First-principles data

| Formula | Symmetry | System | Theory | Result | lab value |
|---|---|---|---|---|---|
| GaLiSi | P6_3/mmc | - | HSE | calculated smallest direct gap 0.959 eV | - |
| CdMg3O4 | Cmmm | pressure: 5 GPa | DD-r2SCANH | calculated smallest direct gap 5.746 eV | - |
| RuTeTi | F-43m | - | r²SCAN | calculated smallest direct gap 1.666 eV | - |
| monoclinic HfO2 | - | uniaxial strain ε = +2% along [001] | HSE | calculated smallest direct gap 5.788 eV | unstrained HfO2 (monoclinic, P21/c): smallest direct gap = 5.61 eV (powder, 300 K, diffuse reflectance) |
| AlB4P3As2 | R3m | at 3 GPa | r²SCAN | calculated smallest direct gap 1.895 eV | - |
| C4HfSi3 | R3m | - | rev-vdW-DF2 | calculated smallest direct gap 1.405 eV | - |
| CsLa2NaTe4 | P2/m | - | B3LYP | calculated smallest direct gap 2.787 eV; shear modulus (Hill average) 12.11 GPa; Young's modulus (Hill average) 30.98 GPa; Poisson's ratio (Hill average) 0.280; longitudinal speed of sound in a polycrystal 2.928 km/s; transverse speed of sound in a polycrystal 1.620 km/s | - |
| Mg4N6NbTa | Cm | biaxially strained by +1.6% in the (100) plane | r2SCANh | calculated smallest direct gap 4.038 eV | - |
| Pb4SeTe3 | Cmmm | - | r²SCAN | calculated smallest direct gap 0.762 eV | - |
| BiO6SbSr2 | R-3 | pressure: 2 GPa | HSE | calculated smallest direct gap 4.151 eV | - |
| YAgS2 | P212121 | - | DD-r2SCANH | calculated smallest direct gap 2.844 eV | - |
| Ag2ZnSnTe4 | I-42m | - | r2SCAN50 | calculated smallest direct gap 2.463 eV | - |
| I2Sr2Te | P-3m1 | biaxially strained by +1% in the (0001) plane | B1WC | calculated smallest direct gap 4.183 eV | - |
| CaIn2OS3 | Cm | - | HSE | calculated smallest direct gap 2.559 eV; shear modulus (Hill average) 31.23 GPa; Young's modulus (Hill average) 79.80 GPa; Poisson's ratio (Hill average) 0.278; longitudinal speed of sound in a polycrystal 4.875 km/s; transverse speed of sound in a polycrystal 2.704 km/s | - |
| CsRbSe | F-43m | - | DFT-LDA | calculated smallest direct gap 2.300 eV | - |
| SSeSn2Te2 | C2 | - | HSE | calculated smallest direct gap 1.143 eV | - |
| hexagonal BMg3N3 | - | - | DD-RSH-CAM | calculated smallest direct gap 3.503 eV | - |
| beta-Al2O5Ti | - | uniaxial strain ε = +2% along [001] | vdW-DF-C09 | calculated smallest direct gap 3.394 eV | - |
| BaPb3Te4 | Cmmm | - | GGA-PBEsol | calculated smallest direct gap 1.012 eV | - |
| At2CsFr | P4/mmm | +1.6% (001) biaxial strain, out-of-plane dimension fixed | SCAN0 | calculated smallest direct gap 4.425 eV | - |
| Mg6SSe2Te3 | Pm | +2.4% biaxial strain in the (100) plane | PBE0 | calculated smallest direct gap 3.508 eV | - |
| AlGa2N3 | P3m1 | pressure: 5 GPa | MS-PBEl | calculated smallest direct gap 2.566 eV | AlGa2N3 (alloy, P63mc): band gap = 4.09 eV (film, photoluminescence peak) |
| CdS4Se2Zn5 | P3m1 | - | HSE | calculated smallest direct gap 2.502 eV | - |
| O1-NiO2 | - | +3.6% shear deformation between [1-100] and [0001] | HSE06+D3 | calculated smallest direct gap 2.832 eV; energy relative to the unstrained cell 0.205 meV/atom; shear stress 0.170 GPa | - |
| Cu2Sc2STe3 | C2 | +1.5% biaxial strain in the (100) plane | r2SCANh+SOC | calculated smallest direct gap 1.137 eV; energy relative to the unstrained cell 3.054 meV/atom; mean in-plane stress, positive in tension 1.350 GPa | - |
| Ba2MgCaSe4 | P2/m | - | HSE | calculated smallest direct gap 2.719 eV | - |
| Au2Al2SSe3 | C2 | - | HSE | calculated smallest direct gap 3.020 eV | - |
| HfS2Te2Zr | Cm | +2% (100) biaxial strain, out-of-plane dimension fixed | r2SCAN+D3(BJ)-ATM+SOC | calculated smallest direct gap 0.540 eV | - |
| Cd7HgSe8 | P3m1 | cell parameters taken from Cd7HgS8 | DD-PBE0 | calculated smallest direct gap 1.363 eV | - |
| AlGaO12W2Y2 | P-3 | - | DFT-LDA | calculated smallest direct gap 3.239 eV | - |
| InP | - | +3.6% shear deformation between [110] and [001] | PBE0-1/3 | calculated smallest direct gap 2.388 eV | unstrained InP (sphalerite, F-43m): band gap = 1.3 eV |
| ZnLuGaSe2STe | P1 | - | HSE | calculated smallest direct gap 2.919 eV; hole mass (harmonic mean over directions) 0.497 m_e; shear modulus (Hill average) 11.00 GPa; Young's modulus (Hill average) 28.96 GPa; Poisson's ratio (Hill average) 0.316; longitudinal speed of sound in a polycrystal 2.765 km/s | - |